DFT results

- SrTaSO7 (P1): r²SCAN ρ 5.05 g cm⁻³, energy above the convex hull of competing phases 51 meV atom⁻¹, cohesion energy 5.75 eV/atom
- calcium carbonate (P2_1/c): r²SCAN K0 108 GPa; vs experiment: CaCO3 (R-3c): bulk modulus 67 GPa (powder, synchrotron X-ray diffraction to 1.75 GPa)